{"compound": "Lu3Cu2ZnN", "space_group": "Fd-3m", "method": "r2SCAN", "volume per atom [Å³/atom]": 16.4}
{"compound": "rhombohedral NaBa₄Lu₃H₆O₆", "space_group": "R3̄", "method": "r2SCAN", "volume per atom [Å³/atom]": 16.0}
{"compound": "CdIn2GeN4", "space_group": "P-42m", "method": "r²SCAN+rVV10", "volume per atom [Å³/atom]": 14.2}
{"compound": "tetragonal tantalum molybdenum boride TaMo₂B₂", "space_group": "P4/mbm", "method": "r²SCAN+rVV10", "volume per atom [Å³/atom]": 11.7}
{"compound": "monoclinic indium vanadium oxide In₂V₂O₇", "space_group": "C2/m", "method": "r²SCAN+U", "volume per atom [Å³/atom]": 13.3}
{"compound": "Sc2Ti2N3", "space_group": "R-3m", "method": "r2SCAN", "volume per atom [Å³/atom]": 11.8}
{"compound": "monoclinic manganese niobium nitride MnNb₃₅N₁₈", "space_group": "Cm", "method": "r2SCAN", "volume per atom [Å³/atom]": 13.4}
{"compound": "monoclinic tantalum nitride Ta₁₈N₂₉", "space_group": "Cm", "system": "without spin polarization", "method": "r2SCAN", "volume per atom [Å³/atom]": 13.0}
{"compound": "monoclinic Zn₁₂Sn₅Si₇N₂₄", "space_group": "C2", "method": "r2SCAN", "volume per atom [Å³/atom]": 11.5}
{"compound": "Cu5S3", "space_group": "R-3m", "method": "PBEsol", "volume per atom [Å³/atom]": 16.0}
{"compound": "tetragonal strontium ruthenium arsenide SrRu₂As₂", "space_group": "I4/mmm", "method": "r2SCAN", "volume per atom [Å³/atom]": 19.9}
{"compound": "trigonal Zr₁₆Al₄C₁₃S₇", "space_group": "P3m1", "method": "r2SCAN", "volume per atom [Å³/atom]": 14.8}
{"compound": "tetragonal rubidium zirconium nitride Rb₂Zr₉N₉", "space_group": "P4/nmm", "method": "r²SCAN+rVV10", "volume per atom [Å³/atom]": 19.3}
{"compound": "orthorhombic Hf-Os-Au-Hg compound Hf₃Os₂AuHg", "space_group": "Cmmm", "method": "r2SCAN", "volume per atom [Å³/atom]": 18.3}
{"compound": "trigonal zinc titanium vanadium nitride Zn₈Ti₆V₆N₉", "space_group": "P3̄", "method": "r2SCAN", "volume per atom [Å³/atom]": 11.2}
{"compound": "Sc6Zr2WC8", "space_group": "C2/m", "method": "r2SCAN", "volume per atom [Å³/atom]": 13.3}
{"compound": "tetragonal sodium lithium tungsten oxide NaLiWO₄", "space_group": "P4₁22", "method": "r2SCAN", "volume per atom [Å³/atom]": 12.1}
{"compound": "monoclinic niobium molybdenum technetium sulfide Nb₃Mo₁₈Tc₄S₄₇", "space_group": "Cm", "method": "r²SCAN+rVV10", "volume per atom [Å³/atom]": 18.2}
{"compound": "tetragonal Ta-Re compound Ta₃Re₂", "space_group": "I4/mmm", "method": "r2SCAN", "volume per atom [Å³/atom]": 16.5}
{"compound": "tetragonal potassium magnesium bromide K₂MgBr₄", "space_group": "I4/mmm", "method": "r²SCAN+rVV10", "volume per atom [Å³/atom]": 31.8}
{"compound": "triclinic bismuth palladium bromide Bi₁₄PdBr₁₆", "space_group": "P1̄", "measured": "volume 35.04 Å³/atom (diffraction)", "method": "r²SCAN+rVV10", "volume per atom [Å³/atom]": 34.5}
{"compound": "trigonal barium hafnium oxide Ba₃HfO₅", "space_group": "P3₁21", "method": "HSE06", "volume per atom [Å³/atom]": 18.7}
{"compound": "monoclinic sodium copper molybdenum oxide Na₃CuMo₂O₈", "space_group": "C2/m", "method": "r2SCAN", "volume per atom [Å³/atom]": 13.2}
{"compound": "triclinic Sb₃AsI₁₂Br₈Cl₂₄", "space_group": "P1̄", "method": "rev-vdW-DF2", "volume per atom [Å³/atom]": 32.6}